First-principles data

Compound, Space group, System, Functional, Calculated energy gap [eV], observed
Al2Cu4TiSc, P4/mmm, -, DFT-PBEsol, 0.00, -
MgIr2, Fd-3m, -, optB86b-vdW, 0.00, -
Sb2SSeTe, P2_1/m, -, GW (G0W0@r2SCAN), 0.41, -
Al4RhMo3, Cmmm, -, HISS, 0.00, -
Al2In2SbAs3, P-4m2, -, DFT-PBEsol, 0.28, -
TiS2, P6_3mc, under biaxial strain of +0.8% in the (0001) plane, r2SCAN+rVV10, 0.33, "TiS2 (P-3m1): band gap = 0.3 eV (give or take 0.1, an indirect gap, at an unstated temperature, by angle-resolved photoemission, on a nearly stoichiometric sample)"
cubic perovskite TiSrO3, -, -, LC-ωPBE, 8.57, band gap = 3.2 eV (298 K)
Zn2AgCuTi8, I4/mmm, -, hybrid DFT (HSE06), 0.00, -
TiCoGe, P-6m2, -, HSEsol, 0.00, -
ZrSrF6, Fm-3m, -, B3LYP, 9.53, -
NH4At, Imm2, under biaxial strain of +2% in the (001) plane, hybrid DFT (HSE06), 3.81, -
GaPt5P, P4/mmm, uniaxially strained by -4.5% along [110], hybrid DFT (HSE06), 0.00, -